DFT results

In3GaAs4 (P3m1) / MACE-MPA-0 (machine-learned potential) / elastic stiffness constant C44: 21.30 GPa / isotropic Poisson ratio (VRH): 0.305 / Vickers hardness HV from an empirical formula: 3.559 GPa / longitudinal sound velocity vl (polycrystalline): 4.012 km/s / polycrystalline transverse sound velocity: 2.124 km/s / θD from elastic constants: 231.8 K
Mg2HgZn3S6 (P3m1) / MACE-MPA-0+D3(BJ) (machine-learned potential) / elastic stiffness constant C44: 18.05 GPa / isotropic Poisson ratio (VRH): 0.351 / longitudinal sound velocity vl (polycrystalline): 4.824 km/s / polycrystalline transverse sound velocity: 2.312 km/s / θD from elastic constants: 278.4 K
rock-salt InAs (Fm-3m) / DFT (r2SCAN) / elastic stiffness constant C44: 21.63 GPa / isotropic Poisson ratio (VRH): 0.305 / longitudinal sound velocity vl (polycrystalline): 4.102 km/s / polycrystalline transverse sound velocity: 2.171 km/s / θD from elastic constants: 254.2 K [measured: InAs (F-43m): Poisson's ratio = 0.282 (isotropic average of measured elastic constants), longitudinal speed of sound = 4.28 km/s, transverse speed of sound = 2.35 km/s; InAs (zincblende, F-43m): Debye temperature = 250.9 K (0 K, calorimetric)]
rhombohedral ordered Cs₀.₅Li₀.₅BiO₃ (R3, no. 146) / MACE-MPA-0 (machine-learned potential) / elastic stiffness constant C44: 35.64 GPa / isotropic Poisson ratio (VRH): 0.183 / longitudinal sound velocity vl (polycrystalline): 3.638 km/s / polycrystalline transverse sound velocity: 2.267 km/s / θD from elastic constants: 297.1 K
Fe2CoAl (P4/mmm) / EAM (force field) (remark: doubtful: it relaxed to a cell whose proportions differ from the given one's by over 8%) / elastic stiffness constant C44: 89.90 GPa / isotropic Poisson ratio (VRH): 0.314 / longitudinal sound velocity vl (polycrystalline): 5.548 km/s / polycrystalline transverse sound velocity: 2.889 km/s / θD from elastic constants: 415.8 K
PbSiGe2 (P-4m2), on the lattice of SnSiGe2 / DFT (PBEsol) / elastic stiffness constant C44: 34.52 GPa
trigonal ordered In₀.₅Ga₀.₅N (P3m1, no. 156) / SevenNet-l3i5 (machine-learned potential) / elastic stiffness constant C44: 55.40 GPa / isotropic Poisson ratio (VRH): 0.303 / Vickers hardness HV from an empirical formula: 9.663 GPa / longitudinal sound velocity vl (polycrystalline): 5.963 km/s / polycrystalline transverse sound velocity: 3.173 km/s / θD from elastic constants: 439.2 K
rhombohedral Sn₃Si₄Ge₇ (R3m, no. 160), R3m ordering, 29% unlike pairs / MACE-MPA-0 (machine-learned potential) / elastic stiffness constant C44: 24.72 GPa / isotropic Poisson ratio (VRH): 0.308 / Vickers hardness HV from an empirical formula: 4.213 GPa / longitudinal sound velocity vl (polycrystalline): 4.639 km/s / polycrystalline transverse sound velocity: 2.442 km/s / θD from elastic constants: 278.9 K